Simulation summary

## Nb3VSe8 (P-6m2)
r²SCAN+rVV10 results
volume: 21.9 Å³ per atom

## orthorhombic PbS (lead sulfide) (#38), +0.5% (001) biaxial strain
HSE06 results
volume: 33.1 Å³ per atom
experiment: unstrained PbS (Fm-3m): volume = 25.98 Å³/atom (200 K, diffraction)

## orthorhombic ordered MgS$_{0.2}$Te$_{0.8}$ (#44)
HSE06 results
computed minimum direct energy gap: 2.920 eV

## N-Nb2O5 (C2/m)
HSE06 results
a-axis lattice constant: 28.66 Å
lattice constant b: 3.784 Å
c lattice constant: 17.66 Å
mass density: 4.506 g/cm^3
mean nearest-neighbor separation: 1.847 Å
lattice parameter β (conventional cell): 125.1 deg
experiment: Nb2O5 (phase not stated): density = 4.47 g/cm³ (given as specific gravity)

## NpSn3 (P4/mmm)
r2SCAN results
volume: 25.6 Å³ per atom
experiment: NpSn3 (Pm-3m): volume = 24.77 Å³/atom (diffraction)

## tetragonal Ru$_2$LaNaO$_6$ (#123)
r2SCAN results
a-axis lattice constant: 3.914 Å
c lattice constant: 7.860 Å
mass density: 6.346 g/cm^3
mean nearest-neighbor separation: 2.104 Å

## cubic VNiSrBaO$_6$ (#216)
r2SCAN results
volume: 11.7 Å³ per atom

## KCoF3 (P4/mmm)
LDA results
magnetic moment per atom: 0.00 μB/atom

## TiNbSe (P4/nmm)
r²SCAN+D3(BJ) results
E$_{form}$: -0.87 eV/atom

## tetragonal Al$_3$PtRu$_2$ (#123)
TPSS results
DOS near E$_F$ (about ±0.2 eV): 0.468 states/eV per atom

## hexagonal IrYP (#187)
PET-OMat-S (machine-learned potential) results
bulk modulus: 141 GPa

## monoclinic Pb$_3$Y$_4$Si$_5$ (#5)
HSE06 results
E$_{form}$: -0.33 eV/atom